Computed values

CsRbRe$_2$N$_4$F$_4$ (C2) was studied in DFT-PBEsol, where its mean distance from Cs to its 10 nearest neighbours equals 3.034 Å and its mean distance from Rb to its 10 nearest neighbours equals 3.010 Å.

Experimentally, the (110) surface of GaP (F-43m) has an ionisation energy of 5.98 eV (single crystal, (110) face, 1x1 surface). Within HSE06@PBE, a (110) slab of 3C-GaP (3.9 Å film) is found to have an ionization potential of 6.1 eV.

A (10$\bar{1}$0) slab of Ga$_5$AlN$_6$ (P31m) (14.3 Å film) was studied in DFT-PBEsol, where its surface energy equals 1.9 J/m².

A (11$\bar{2}$0) slab of FePd (R$\bar{3}$m) (8.2 Å film) was studied in DFT-PBE, where its mean distance to the nearest neighbour equals 2.560 Å, its distance between the film's outermost nuclei equals 6.835 Å and its shortest distance between two atoms equals 2.434 Å.

In the lab, GeS (Pnma) shows a smallest direct gap of 1.7 eV (single crystal, 20 K, photoreflectance). Within PBE0@PBE, orthorhombic GeS is found to have a theoretical smallest direct gap of 2.493 eV.

Within DFT-PBEsol, a neutral interstitial F atom in FeSi-type RuSi (P2$_1$3) (32-atom cell, Si-rich) is found to have a formation energy of 2.0 eV.

GeSiO4 (C2221) was studied in DFT-PBE, where its volume equals 15 Å³ per atom.

As measured, undoped Ge0.8Si0.2 (diamond, random alloy, Fd-3m) has a band gap of 0.85 eV (300 K). Within DFT-HSE06, Mn incorporated on the Si sublattice in Ge$_4$Si (I$\bar{4}$m2) (1 in 6) (remark: doubtful: the moment doesn't fit the electron count, so bands are partly filled on this k-mesh) is found to have a theoretical widest gap near the Fermi level of 0.234 eV, a theoretical gap between filled and empty levels of 0.000 eV, a net spin moment of the cell of 3.19 μB and a largest spin moment on one atom of 3.923 μB.

A neutral Nb vacancy in NbSnS2 (P63/mmc) (32-atom cell) was studied in DFT-PBE, where its mean outward shift of the defect site's first shell of neighbours equals 0.001 Å and its largest shift of a host atom equals 0.122 Å.

Within PET-OMat-S (machine-learned potential), VNi$_3$Te$_8$ (C2/m) (remark: doubtful: it includes the strain energy of another functional's geometry) is found to have a formation energy of -0.2 eV per atom.

A neutral missing S atom (site 2 of 2) in 4H-ZnS (32-atom cell, Zn-rich) was studied in r2SCAN+D3(BJ)-ATM, where its formation energy equals 2.2 eV.

Within PET-OMAD-S+D3(BJ) (machine-learned potential), a sheet of W2Se3S (Cm) (2 layers) is found to have a cleavage energy of 1.0 J/m².

Vanadium incorporated on the Pt sublattice in a sheet of PtTe$_2$ (1 in 12) was studied in DFT-PBE (remark: doubtful: the moment doesn't fit the electron count, so bands are partly filled on this k-mesh), where its net spin moment of the cell equals 1.612 μB and its largest spin moment on one atom equals 1.645 μB.

FeCo2NiPd4 (Pm) was studied in DFT-PBEsol, where its volume equals 13 Å³ per atom.

Within DFT-PBEsol, a neutral missing Tl atom in antiperovskite Ti$_3$TlC (35-atom cell) is found to have a mean outward shift of the defect site's first shell of neighbours of -0.032 Å and a largest shift of a host atom of 0.035 Å.

Within DFT-r2SCAN, a neutral missing O atom (4-fold site) in CuGaGe$_2$O$_6$ (R3) (40-atom cell) is found to have a density of states within about 0.4 eV of the Fermi level of 0.142 states/eV per atom.